DFT results

PdBaF4 (Cmc21, No. 36) | HSE | calculated direct band gap: 3.81 eV | calculated SOC-corrected band gap: 3.70 eV
wollastonite (monocalcium silicate) (P-1, No. 2) | HSE | calculated direct band gap: 6.83 eV
MnMgF4 (Cmmm, No. 65) | r2SCAN+U | calculated direct band gap: 3.93 eV
Th3InN5 (P4/ncc, No. 130) | r2SCANh | calculated direct band gap: 3.28 eV | calculated SOC-corrected band gap: 3.19 eV | D_calc: 9.91 g/cc | formation energy with respect to competing phases: 96 meV atom⁻¹
OsAsSe (P21/c, No. 14) | HSE | calculated direct band gap: 2.17 eV
B8 beryllium selenide | HSE | calculated direct band gap: 3.30 eV | calculated SOC-corrected band gap: 1.04 eV [experiment: BeSe (F-43m): band gap = 4.0 eV; BeSe (zincblende, F-43m): smallest direct gap = 5.5 eV (direct gap at zone centre)]
Ba4As2Se (I-42d, No. 122) | HSE | calculated direct band gap: 1.80 eV
sodium rhenate(VII) (NaReO4) (P-1, No. 2) | r2SCANh | calculated direct band gap: 5.82 eV | D_calc: 4.30 g/cc | formation energy with respect to competing phases: 12 meV atom⁻¹ [experiment: NaReO4 (I41/a): density = 5.39 g/cm³]
ThAlGa3BaN6 (P1, No. 1) | r²SCAN | calculated direct band gap: 2.70 eV
AlGaZnGeN4 (I-4, No. 82) | HSE | calculated direct band gap: 3.69 eV | D_calc: 5.44 g/cc | formation energy with respect to competing phases: 11 meV atom⁻¹
hafnium(IV) oxide (HfO2) (I4/m, No. 87) | PBE0 | calculated direct band gap: 7.21 eV | D_calc: 7.34 g/cc | formation energy with respect to competing phases: 119 meV atom⁻¹ [experiment: HfO2 (monoclinic, P21/c): smallest direct gap = 5.61 eV (powder, 300 K, diffuse reflectance); HfO2 (phase not stated): density = 10 g/cm³]
IrBeSbS2 (Pca21, No. 29) | HSE | calculated direct band gap: 2.60 eV